Computed values

Within r2SCAN, Cr2Tl (I4/mmm) (+1.5% axial strain in the [001] direction) is found to have a cell volume per atom of 15 Å^3/atom.
Within PET-OMAD-S (machine-learned potential), alpha-quartz GeO2 (P3221) is found to have a cell volume per atom of 14 Å^3/atom. In the lab, GeO2 (P3221) shows a volume of 13.53 Å³/atom (diffraction).
Within PBE, Sr2TiCrO6 (P4/mmm) is found to have a cell volume per atom of 12 Å^3/atom.
Within PBEsol, CsCu2Br3 (Cmcm) is found to have a cell volume per atom of 28 Å^3/atom. When it is measured, the volume is 29.52 Å³/atom (diffraction).
SiGe5N8 (Pm) was studied in SevenNet-l3i5+D3(BJ) (machine-learned potential), where its cell volume per atom equals 12 Å^3/atom.
AlInN2 (Cm) was studied in r2SCAN, where its cell volume per atom equals 13 Å^3/atom.
TiSiC2 (R3m) was studied in PET-OMat-S (machine-learned potential), where its cell volume per atom equals 12 Å^3/atom.
Bi (Fm-3m) was studied in PET-OMat-S (machine-learned potential), where its cell volume per atom equals 31 Å^3/atom. In the lab, Bi (R-3m) shows a volume of 34.99 Å³/atom (4 K, diffraction).
Within SCAN, InAl5N6 (P3m1) (at 15 GPa) is found to have a cell volume per atom of 10 Å^3/atom.
Within PBEsol, LaMnO3 (R-3) (remark: not the ground state) is found to have a cell volume per atom of 12 Å^3/atom. In experiments on LaMnO3 (Pnma), the volume is 12.12 Å³/atom (diffraction).
Within r2SCAN, rutile WO2 is found to have a cell volume per atom of 11 Å^3/atom. Experimentally, WO2 (P21/c) has a volume of 11.09 Å³/atom (diffraction).
Within PBEsol, TiS (P-6m2) is found to have a cell volume per atom of 14 Å^3/atom. In experiments on TiS (R-3m), the volume is 14.86 Å³/atom (diffraction).
Hf2TiSnO8 (Immm) (+1.5% axial strain in the [010] direction) was studied in PBEsol, where its cell volume per atom equals 12 Å^3/atom.
AlBNP (R3m) was studied in r2SCAN, where its cell volume per atom equals 11 Å^3/atom.
Within MACE-MPA-0 (machine-learned potential), Pd4PbSi (Pmmn) is found to have a cell volume per atom of 17 Å^3/atom.
Within PBEsol, AuAg3In2 (P-6m2) is found to have a cell volume per atom of 19 Å^3/atom.